GaAl<sub>2</sub>SbP<sub>2</sub> in Cm | GGA-PBEsol | calculated bandgap: 0.7 eV
YBi<sub>3</sub>O<sub>4</sub>Se<sub>2</sub> in Amm2, +1% biaxial strain in the (001) plane | GGA-PBEsol | calculated lowest direct bandgap: 1.769 eV
Ca<sub>2</sub>InSbO<sub>6</sub> in C2/m | LDA (remark: doubtful: it includes the strain energy of another functional's geometry) | E<sub>f</sub>: -2.6 eV atom⁻¹
ordered Ba<sub>0.8</sub>Sr<sub>0.2</sub>Te in R-3m | rev-vdW-DF2 | atomic volume: 42 Å^3/atom
Sr2SeF2 in I4/mmm | PBEsol+D4+SOC | wavenumber of the lowest-lying optical phonon at the Brillouin zone centre (negative if imaginary): 95.50 1/cm
TaMoCN in Pmn21, on the lattice of TaNbCN | GGA-PBEsol | average DOS within approximately ±0.2 eV of the Fermi level: 0.457 states/eV per atom
HfTi<sub>2</sub>Al<sub>4</sub> in I4/mmm | r2SCAN+SOC | average DOS within approximately ±0.2 eV of the Fermi level: 0.670 states/eV per atom
ordered Mg<sub>0.75</sub>Cd<sub>0.25</sub>Te in P-43m | r²SCAN (remark: without LO-TO splitting) | ω<sub>max</sub>(Γ): 270 1/cm
Rb<sub>4</sub>AuBr<sub>3</sub> in Cmmm | LDA (VWN) | average electron effective mass: 0.59 m0
CdN6 in C2, at 15 GPa | GGA-PBEsol | static dielectric constant κ: 17
Zr2N in P42/mnm | r²SCAN | crystallographic density D<sub>x</sub>: 6.738 g cm⁻³ | average nearest-neighbour interatomic distance: 2.270 Å | lattice constant a: 5.414 Å | c-axis lattice parameter: 3.304 Å | average distance from the Zr site to its 3 nearest neighbors: 2.270 Å
MgTiRu2 in P4/mmm, on the lattice of MgVRu2 | r²SCAN | electrical resistivity at 300 K: 15 μΩ-cm
ZrRh<sub>2</sub>Li in P4/mmm, +3.6% shear strain between [110] and [001] | r²SCAN (remark: without LO-TO splitting) | ω<sub>max</sub>(Γ): 448 1/cm
LaPt<sub>4</sub>Zn in Cmmm | r²SCAN | crystallographic density D<sub>x</sub>: 14.90 g cm⁻³ | average nearest-neighbour interatomic distance: 2.703 Å | lattice constant a: 5.531 Å | b lattice parameter: 8.954 Å | c-axis lattice parameter: 4.431 Å | mean first-shell distance ⟨R⟩ for the Pt site: 2.821 Å
Ga<sub>3</sub>AlN<sub>2</sub>P<sub>2</sub> in Cmm2 | PET-OMAD-S (machine-learned potential) | G<sub>VRH</sub>: 61.27 GPa | Young's modulus (Voigt–Reuss–Hill average): 156.4 GPa | ν<sub>VRH</sub>: 0.276 | calculated Vickers hardness (empirical relation): 9.252 GPa | longitudinal wave speed c<sub>L</sub> in a polycrystal: 6.675 km s⁻¹ | transverse acoustic velocity v<sub>T</sub> in polycrystalline form: 3.710 km s⁻¹
OsAlO<sub>4</sub> in P2<sub>1</sub>/c | HSE | largest local magnetic moment (spin contribution): 0.568 μB
PtAuSn4 in P4/mmm | HSE | atomic volume: 24 Å^3/atom
Mg<sub>2</sub>HfO<sub>4</sub> in Fd-3m, at 12 GPa | r²SCAN (remark: without LO-TO splitting) | ω<sub>max</sub>(Γ): 851 1/cm
delafossite CuInO2 in R-3m | r²SCAN (remark: without LO-TO splitting) | ω<sub>max</sub>(Γ): 671 1/cm; vs experiment: highest zone-centre phonon = 678 cm⁻¹ (3-layer polytype, powder, Raman)
Ti<sub>5</sub>Fe in P4/mmm | r²SCAN | crystallographic density D<sub>x</sub>: 5.195 g cm⁻³ | average nearest-neighbour interatomic distance: 2.706 Å | lattice constant a: 2.952 Å | c-axis lattice parameter: 10.83 Å | average distance from the Fe site to its 8 nearest neighbors: 2.548 Å
InAl4As4Sb in R3m | LDA | bulk modulus B: 66 GPa
Sn7Ge6Pb3 in Pm | SevenNet-l3i5 (machine-learned potential) | E<sub>f</sub>: 0.1 eV atom⁻¹
Ga<sub>2</sub>AlBAs<sub>4</sub> in R3m | GGA-PBEsol (remark: doubtful: the gap is so narrow that the bands may be crossed or inverted) | calculated bandgap: 0.1 eV
Cs<sub>2</sub>CdGeCl<sub>6</sub> in Fm-3m | WC | average electron effective mass: 0.30 m0